First-principles data

When Hf3Nb2N5 [R-3m] (+0.5% uniaxial strain along [1-100]) is calculated with PET-OMat-S (machine-learned potential), the volume is 11 Å³ per atom.
When hexagonal TbCuIn [P-62m, hexagonal] is calculated with PBEsol, the volume is 20 Å³ per atom.
When tetragonal ZrMoC2 [P4/mmm, tetragonal] (-0.75% biaxial strain in the (001) plane) is calculated with PBEsol, the volume is 11 Å³ per atom.
We ran PET-OMat-S (machine-learned potential) on orthorhombic ZrTiPdSi3 [Amm2, orthorhombic] and found that its volume is 16 Å³ per atom.
When monoclinic NaCrO2 [C2/m, monoclinic] (+1.5% biaxial strain in the (001) plane) is calculated with PET-OMat-S (machine-learned potential), the volume is 11 Å³ per atom.
We ran r2SCAN+SOC on orthorhombic ordered In0.5Ga0.5Te [I222, orthorhombic] and found that its volume is 31 Å³ per atom.
When rhombohedral ordered Mg0.5Zn0.5O [R-3m, rhombohedral] (-1.6% uniaxial strain along [1-100]) is calculated with PBEsol, the volume is 9 Å³ per atom.
We ran GFN1-xTB (tight binding) on cubic ordered Zn0.5Cd0.5Ga2O4 [F-43m, cubic] and found that its volume is 12 Å³ per atom.
We ran SevenNet-0 (machine-learned potential) on tetragonal Sr2RuSnO6 [I4/m, tetragonal] (+1.6% uniaxial strain along [001]) and found that its volume is 13 Å³ per atom.
We ran LDA on wurtzite ZnO (+2.4% uniaxial strain along [0001]) and found that its volume is 11 Å³ per atom. In the lab, unstrained ZnO (P63mc) shows a volume of 11.90 Å³/atom (293 K, diffraction).
When orthorhombic VW2NbS8 [Pmm2, orthorhombic] (+0.8% biaxial strain in the (010) plane) is calculated with PBE+D3(BJ), the volume is 18 Å³ per atom.
When cubic SnS2 [Pa-3, cubic] is calculated with LDA, the volume is 20 Å³ per atom.